Computed values

Within PBEsol, intermetallic Ta2Nb9 [C2/m] is found to have a calculated band gap of 0.0 eV.

The (010) surface of RbNa5As2 [Immm] (13.4 Å film) was studied in r2SCAN+D3(BJ), where its calculated band gap equals 0.4 eV.

Within HSE06, K2NiF4-type dicalcium silicate [I4/mmm] is found to have a calculated band gap of 6.1 eV.

As measured, Li2CdGeS4 (Pmn21) has a band gap of 3.1 eV (powder, diffuse reflectance). Within r2SCANh, Li2CdGeS4 [Fmm2] is found to have a calculated band gap of 3.4 eV.